Simulation summary

compound; space group; case; theory; remark; volume [Å³/atom]; experiment
VPt2Al4; R-3m; +3% uniaxial strain along [1-100]; r²SCAN; not the ground state; 15.7; -
MnRb2I6; Fm-3m; -; SevenNet-l3i5 (machine-learned potential); -; 41.1; -
CoPt2TiGe2; P-6m2; at 9 GPa; PBEsol; -; 13.6; -
CrNb5; Cmmm; -; r²SCAN; -; 16.9; -
Sn2Pb3SeTe4; Imm2; -; r²SCAN; -; 33.0; -
A15 Cr; -; -; MS-PBEl; -; 11.3; Cr (Im-3m): volume 11.99 Å³/atom (diffraction)
tetragonal VLaO4; I41/amd; -; PBEsol; -; 15.0; VLaO4 (P21/c): volume 13.90 Å³/atom (293 K, diffraction)
AlCuC4N4; P-43m; -; MACE-MPA-0 (machine-learned potential); -; 20.2; -
POF; P21; +3.6% uniaxial strain along [001]; HSE06+D3; -; 17.1; -
TaNbVN3; P3m1; +1% biaxial strain in the (0001) plane; WC; -; 10.2; -
Si; C2/m; -; PET-OMat-S (machine-learned potential); -; 21.2; Si (Fd-3m): volume 20.02 Å³/atom (300 K, diffraction)
Ga4Zn3Sr2Si; P-4m2; -; r²SCAN; -; 20.1; -
LiNi4Hf; F-43m; -; PBEsol; -; 12.3; -
SO3; P21/c; +3% biaxial strain in the (001) plane; r2SCAN+D3(BJ); -; 13.2; unstrained SO3 (P21/c): volume 13.78 Å³/atom (diffraction)
HfPtGe; P-62m; -; PBEsol; -; 16.6; -
AlIn3ScN5; Imm2; -; PBEsol; -; 14.1; -
BaCu4P2; R-3m; -3% biaxial strain in the (0001) plane; r²SCAN; -; 16.0; -
FeSi2; Cmce; -3% biaxial strain in the (100) plane; PBEsol0; -; 11.3; unstrained FeSi2 (Cmce): volume 12.54 Å³/atom (diffraction)
PtFe2; P-3m1; at 20 GPa; BEEF-vdW; -; 12.5; -
Si3GeC4; Cm; Cm order with 42% unlike pairs; PET-MAD-S 1.6 (machine-learned potential); -; 10.7; -
As4Te3S3; Cm; -1.2% biaxial strain in the (001) plane; MACE-MPA-0+D3(BJ) (machine-learned potential); -; 25.1; -
Al3Ga2InN6; P3m1; -; SOGGA11-X; -; 11.6; -
K5H4Cl; R-3m; -; PBEsol; -; 23.9; -
C16H10O4S10; P-1; at 2 GPa; r2SCAN+D3(BJ); -; 11.9; C16H10O4S10 (P-1) at ambient pressure: volume 13.41 Å³/atom (110 K, diffraction)
B2 RuV; Pm-3m; at 12 GPa; HISS; -; 12.5; RuV (Pm-3m) at ambient pressure: volume 13.50 Å³/atom (diffraction)
La5As4Sb; Immm; -; PBEsol; -; 29.5; -
lapieite (NiCuSbS3); -; +1% biaxial strain in the (001) plane; SevenNet-l3i5+D3(BJ) (machine-learned potential); doubtful: it relaxed to a cell whose proportions differ from the given one's by over 8%; 17.8; -
C6Cl4F8N2O6; P-1; -; rVV10; -; 14.3; -
C6H6Se4; P21; at 1 GPa; HSE06+D3; -; 13.4; -
Hg2Cd2Te3S; P1; -3% uniaxial strain along [001]; Stillinger-Weber (force field); -; 31.1; -
CaMg2BN3; P63/mmc; -; r²SCAN; -; 14.4; -
PdPt5S12; C2/m; -0.8% uniaxial strain along [100]; r2SCAN+D3(BJ); -; 19.0; -